Simulation summary

Formula; Symmetry; Theory; Remark; top zone-centre optical mode [1/cm]; lab value
Ta2AlC MAX phase; -; PBE; without LO-TO splitting; 660; -
3R-copper indium oxide; -; revTPSS; without LO-TO splitting; 651; highest zone-centre phonon 678 cm⁻¹ (3-layer polytype, powder, Raman)
orthorhombic palladium diselenide; Pbca; revPBE; "it relaxed far from the starting structure; without LO-TO splitting"; 252; highest zone-centre phonon 271.5 cm⁻¹ (orthorhombic puckered pentagonal layered, 300 K, Raman)
cubic silver(I) molybdate; -; rev-vdW-DF2; without LO-TO splitting; 829; highest zone-centre phonon 872 cm⁻¹ (powder, 295 K, micro-Raman)
roquesite (copper indium sulfide); -; PET-MAD, harmonic, on a structure that the potential relaxed and DFT didn't; without LO-TO splitting; 316; highest zone-centre phonon 328 cm⁻¹ (infrared spectroscopy)
zinc-blende GaN; F-43m; rVV10; without LO-TO splitting; 510; highest zone-centre phonon 552 cm⁻¹
cubic ferroferric oxide; -; r2SCAN+D3; "D3 may have made this false; without LO-TO splitting"; 668; highest zone-centre phonon 670 cm⁻¹ (cubic spinel (above Verwey transition), single crystal, 150 K, polarized Raman scattering)
monoclinic gallium(II) telluride; -; PBE+D3; without LO-TO splitting; 277; highest zone-centre phonon 280 cm⁻¹ (monoclinic layered, 300 K, Raman spectroscopy)
rock-salt barium selenide; -; vdW-DF2; without LO-TO splitting; 100; highest zone-centre phonon 100 cm⁻¹ (infrared reflection TO mode)
strontium bismuth niobate (SrBi2Nb2O9); Cmc21; vdW-DF-cx; without LO-TO splitting; 869; -
griceite (lithium fluoride); -; BEEF-vdW; without LO-TO splitting; 262; highest zone-centre phonon 305.2 cm⁻¹
Cu3N; Pm-3m; r2SCAN+D3; without LO-TO splitting; 687; Cu3N (cubic anti-ReO3, Pm-3m): highest zone-centre phonon 629.1 cm⁻¹ (film, FTIR reflectivity and transmissivity)
brucite (magnesium dihydroxide); -; rVV10; without LO-TO splitting; 3650; highest zone-centre phonon 3698 cm⁻¹ (brucite, powder, FTIR)
germanium-I; -; vdW-DF3-opt2; without LO-TO splitting; 278; highest zone-centre phonon 301 cm⁻¹ (Raman spectroscopy)
antimony selenoiodide (SbSeI); Pnma; r2SCAN+rVV10; without LO-TO splitting; 219; SbSeI (Pnma): highest zone-centre phonon 206 cm⁻¹ (film, Raman scattering)
rock-salt KCl; Fm-3m; LDA; without LO-TO splitting; 161; highest zone-centre phonon 145.4 cm⁻¹